DFT results

HSE06@PBE gives Li₂TaNbO₆ (space group R3) (+1.6% uniaxial strain along [11-20]) a calculated band gap of 5.40 eV. GW (G0W0@LDA) predicts that MoWS₄ (space group P6̄m2) has a calculated band gap of 1.20 eV. In experiments on MoWS4 (alloy, P63/mmc), the band gap is 1.4 eV (photoluminescence at ambient conditions). HSE06 gives ScAlNb₂O₈ (space group Cm) a calculated band gap of 4.83 eV. GGA-PBEsol predicts that FeGa₂Te₄ (space group P4̄2m) (at 3 GPa) has a calculated band gap of 0.00 eV. GGA-PBE predicts that TaC (space group R3m) has a calculated band gap of 0.00 eV. LAK gives Pb₂SSe (space group R3̄m) (at 4.5 GPa) a calculated band gap of 1.00 eV. When PbS0.5Se0.5 (alloy, Fm-3m) at ambient pressure is measured, the band gap is 0.33 eV (300 K). HSE06@PBE gives InGa3O6 (space group R3) (+1.5% biaxial strain in the (0001) plane) a calculated band gap of 3.80 eV. As measured, (In0.25Ga0.75)2O3 (alloy) has a band gap of 4.55 eV (film). GGA-PBEsol gives Rb2YTe2F (space group Cmmm) a calculated band gap of 0.77 eV.